DFT results

| formula | space group | system | functional | remark | result | lab value |
|---|---|---|---|---|---|---|
| Ba4Ga3Si5 | P3m1 | - | PET-OMat-S (machine-learned potential) | - | transverse speed of sound in a polycrystal 2.708 km/s; elastic Debye temperature 297.6 K | - |
| SrFI | P4/nmm | - | LDA | - | volume 24 Å³/atom | - |
| stannite-type copper magnesium tin selenide | - | - | r²SCAN | - | calculated band gap 0.2 eV | - |
| VNi2Si2 | I4/mmm | - | HISS | - | density of states within about 0.2 eV of the Fermi level 0.329 states/eV per atom; spin polarisation near the Fermi level -3.26 %; largest spin moment on one atom 1.892 μB | - |
| 27R-silicon carbide | - | +3% uniaxial deformation along [1-100], cell otherwise fixed | MACE-MPA-0 (machine-learned potential) | without LO-TO splitting | top optical phonon 854 cm-1 | unstrained SiC (3C (zinc blende), F-43m): highest zone-centre phonon = 797.5 cm⁻¹ (292 K, FTIR reflectance) |
| iron monophosphide | I41md | - | PBEsol+SOC | - | density of states within about 0.2 eV of the Fermi level 0.517 states/eV per atom; largest spin moment on one atom 1.124 μB; largest orbital moment on one atom, in size 0.007 μB | FeP (MnP-type orthorhombic, helimagnetic, Pnma): ordered moment = 0.46 μB (for Fe, neutron diffraction) |
| Cs2Sb2SSe3 | P1 | - | DD-PBE0 | - | calculated band gap 2.9 eV | - |
| Al7As4Sb3 | R3m | - | LDA | - | mean electron mass 0.10 m_e | - |